Task: estimate the PET-OMat-S (machine-learned potential) result for ScAl3 (scandium trialuminide) in Pm-3m, cubic (in the RhAl3 lattice).
Answer: K_0 164 GPa
As measured, unstrained ScAl3 (L1_2, Pm-3m) has a bulk modulus of 99 GPa (298 K).

Q: What does DFT (PBEsol) give for ordered Ba0.25Ca0.75S in Pm-3m, cubic?
A: The K_0 is 56 GPa.

Q: What does PET-OMAD-S (machine-learned potential) give for C15 Laves phase Pd2Ba in Fd-3m, cubic?
A: The K_0 is 81 GPa.

Task: estimate the DFT-LDA result for Pb3YS4 in Pm-3m, cubic.
Answer: K_0 71 GPa

Task: estimate the DFT (PBEsol) result for c-boron phosphide.
Answer: K_0 169 GPa
Measurements on it find a bulk modulus of 173 GPa (zinc blende, elastic measurements).

Q: What does DFT (PBEsol) give for ordered K0.25Li0.75Br in Pm-3m, cubic?
A: The K_0 is 23 GPa.

Q: What does MACE-MPA-0 (machine-learned potential) give for Ag7Li in Fm-3m, cubic?
A: The K_0 is 73 GPa.

Task: estimate the DFT (PBEsol) result for B2 TiOs in Pm-3m.
Answer: K_0 270 GPa

Q: What does PET-OMAD-S (machine-learned potential) give for ordered K0.25Li0.75I in Pm-3m, cubic?
A: The K_0 is 18 GPa.

Task: estimate the DFT (PBEsol) result for ZnO (zinc oxide) (+2.4% equibiaxial strain in (0001)).
Answer: K_0 131 GPa
Experiment gives unstrained ZnO (hexagonal, P63mc) a bulk modulus of 143 GPa (polycrystal, 293 K).

Task: estimate the DFT (PBE) result for TiSiC2 in P-4m2, tetragonal.
Answer: K_0 184 GPa

Q: What does EAM (force field) give for CuWAl6 in P4/mmm?
A: The K_0 is 85 GPa.

Task: estimate the PET-OMAD-S (machine-learned potential) result for Si2As2O in Cmc21, orthorhombic.
Answer: K_0 32 GPa

Q: What does PET-OMAD-S (machine-learned potential) give for CaCl2-type calcium bromide in Pnnm, orthorhombic?
A: The K_0 is 20 GPa.

Q: What does DFT (PBEsol) give for cubic BAs in F-43m (-0.8% biaxial strain in the (111) plane)?
A: The K_0 is 149 GPa.
In experiments on unstrained BAs (cubic, F-43m), the bulk modulus is 148 GPa.

Q: What does PET-OMAD-S (machine-learned potential) give for zinc-blende ZnS?
A: The K_0 is 76 GPa.
In the lab, ZnS (F-43m) shows a bulk modulus of 75.2 GPa (sphalerite, adiabatic).